{"formula": "rhombohedral Na2Ga3N3H2(0001) slab", "sg": "R3m", "xc": "r²SCAN", "remark": "may be polar", "surface energy [J/m^2]": 0.9}
{"formula": "MgWSiO6", "sg": "P312", "xc": "DD-r2SCANH with spin-orbit coupling", "bandgap difference (lowest direct − fundamental, DD-r2SCANH) [eV]": 0.45}
{"formula": "LiHf2Ge2", "sg": "P4/mbm", "xc": "PBEsol", "shear modulus [GPa]": 79, "elastic modulus [GPa]": 193}
{"formula": "Al8Si15As9", "sg": "P-4m2", "case": "temperature: 300", "xc": "Boltzmann equation in r2SCAN", "average frequency-normalised phonon linewidth at 300 K (Boltzmann transport, r2SCAN) [%]": 0.30, "fractional contribution of intermode tunnelling to κph at T = 300 K from the phonon Boltzmann equation in r2SCAN [%]": 1.00}
{"formula": "monoclinic Sc5Hf2N7", "sg": "C2/m", "xc": "r²SCAN", "difference in %R between polarizations (λ = 633 nm) [points]": 12, "average interband ε2 from 800 to 2500 nm": 1.5, "average C_abs/V of a small sphere in water (λ = 700–1350 nm) [μm² per μm³]": 37.3, "average C_abs/V of a small sphere in water (λ = 400–700 nm) [μm² per μm³]": 6.5}
{"formula": "rhombohedral Ir4Ge3Sb6Te3", "sg": "R-3", "case": "temperature: 300, doping: 20", "xc": "r2SCAN with spin-orbit coupling", "conductivity effective mass at an electron concentration of 10²⁰ cm⁻³ and 300 K [m_0]": 0.47, "maximum n-type power factor at 300 K (τ = 10 fs) [μW/(cm K²)]": 3.8, "best-axis power factor S²σ at optimal electron doping at 300 K for a relaxation time of 10 fs [μW/(cm K²)]": 4.6, "conductivity effective mass at a hole concentration of 10²⁰ cm⁻³ and 300 K [m_0]": 0.32, "maximum p-type power factor at 300 K (τ = 10 fs) [μW/(cm K²)]": 1.2, "p-type PF_max (best axis, 300 K, τ = 10 fs) [μW/(cm K²)]": 1.2}
{"formula": "LaSi3O2", "sg": "P-3m1", "xc": "HSE06", "calculated minimum direct band gap [eV]": 1.56}
{"formula": "Mg2PtAuSnSb", "sg": "R3m", "xc": "r2SCAN+rVV10", "shear modulus [GPa]": 34, "elastic modulus [GPa]": 92}
{"formula": "cubic AcAlO3", "sg": "Pm-3m", "xc": "HSE06", "total magnetic moment per atom [Bohr magnetons per atom]": 0.0}
{"formula": "triclinic GaSe3", "sg": "P-1", "case": "temperature: 300", "xc": "derived from AMSET without the carriers' screening of phonons (r2SCAN's bands fitted to HSE06's, with spin-orbit coupling), and from the phonons' Boltzmann equation (r2SCAN+rVV10)", "ZT_max (p-type, T = 900 K, κph scaled from 300 K)": 0.55}
{"formula": "trigonal Ca6LaN2", "sg": "P-3m1", "xc": "vdW-DF-cx", "formation energy from the elements [eV/atom]": -0.6}
{"formula": "orthorhombic YPt", "sg": "Cmcm", "xc": "r²SCAN", "formation energy from the elements [eV/atom]": -1.3, "lab value": "YPt (Pnma): formation enthalpy = -1.078 eV/atom (powder, direct synthesis calorimetry at 1473 K)"}
{"formula": "Ta8MoGa2Sn", "sg": "P-3m1", "case": "(10-12) surface", "xc": "r²SCAN", "surface energy [J/m^2]": 1.9}
{"formula": "orthorhombic AuSi", "sg": "Pmma", "xc": "r²SCAN", "calculated band-gap energy [eV]": 0.0}
{"formula": "trigonal ZnBe2V2O8", "sg": "P-3", "xc": "r²SCAN", "total magnetic moment per atom [Bohr magnetons per atom]": 0.0}
{"formula": "tetragonal BaRu2Ge2", "sg": "I4/mmm", "case": "spin-orbit: if heavy", "xc": "r2SCAN with the coupling to phonons", "electronic heat capacity coefficient calculated with r2SCAN, after any correction for spin-orbit interaction [mJ/(mol K²)]": 5.23}